At the rev-vdW-DF2 level, Hf4SnS10 (C2/m) shows a V/N of 22.3 A^3/atom.
At the DFT-r2SCAN level, hcp Ru (P63/mmc) (+0.8% biaxial strain in the (0001) plane) shows a V/N of 13.7 A^3/atom. When unstrained Ru (P63/mmc) is measured, the volume is 13.57 Å³/atom (diffraction).